Simulation summary

- tetragonal PtCo3Al4 intermetallic in P4/mmm: PBEsol bulk modulus 197 GPa
- tetragonal calcium cobalt silver silicide (CaCoAgSi2) in I-4m2: HSE06 bulk modulus 84 GPa
- tetragonal HfTiRhCu3 intermetallic in P4mm: SevenNet-l3i5 (machine-learned potential) bulk modulus 138 GPa
- hexagonal lutetium nitride (Lu2N) in P63mc: PET-OMat-S (machine-learned potential) bulk modulus 81 GPa
- He in Fm-3m, at 4 GPa: r2SCAN+D3(BJ) bulk modulus 17 GPa
- tetragonal CrFePt6 intermetallic in P4/mmm: PET-OMat-S (machine-learned potential) bulk modulus 176 GPa
- tetragonal beryllium magnesium sulfide (BeMg3S4) in I-42m, with the lattice vectors of BeCd3S4: r²SCAN bulk modulus 48 GPa
- orthorhombic In4GaPSb4 in Imm2: SevenNet-0 (machine-learned potential) bulk modulus 39 GPa
- USn in R-3m: MACE-MPA-0 (machine-learned potential) bulk modulus 91 GPa
- Sr3HfGeO7 in I4mm: MACE-MPA-0+D3(BJ) (machine-learned potential) bulk modulus 141 GPa
- cubic ScCuZnAl intermetallic in F-43m: HSE12 bulk modulus 99 GPa
- cubic TaHfW2 intermetallic in Fm-3m: WC bulk modulus 224 GPa
- Zr2Ta2C3 in C2/m: PET-OMat-S (machine-learned potential) bulk modulus 194 GPa
- tetragonal Y12AlSn3 intermetallic in P4/mmm: MACE-MPA-0 (machine-learned potential) bulk modulus 43 GPa
- delafossite AgInO2 in R-3m: optPBE-vdW bulk modulus 108 GPa
- YLiGa in C2/m: r²SCAN bulk modulus 52 GPa
- tetragonal BaCaPt intermetallic in P4/nmm: SOGGA bulk modulus 38 GPa
- cubic Y4NO3 in Pm-3m: SevenNet-l3i5 (machine-learned potential) bulk modulus 184 GPa
- Ti2Sn in P63/mmc: HSE06 bulk modulus 129 GPa
- hexagonal MoAu2 intermetallic in P6/mmm: EAM (force field) bulk modulus 178 GPa
- trigonal lanthanum yttrium scandium selenide (La2Y3ScSe9) in P3m1: SevenNet-0+D3(BJ) (machine-learned potential) bulk modulus 53 GPa
- orthorhombic Ti3MoPb2 intermetallic in Cmmm: SevenNet-l3i5 (machine-learned potential) bulk modulus 88 GPa
- tetragonal Ir8CuAg intermetallic in P4/m: MACE-MPA-0 (machine-learned potential) bulk modulus 319 GPa
- Ir (iridium): GFN1-xTB (tight binding) bulk modulus 211 GPa; vs measured: bulk modulus = 339 GPa (fcc, high-pressure powder XRD)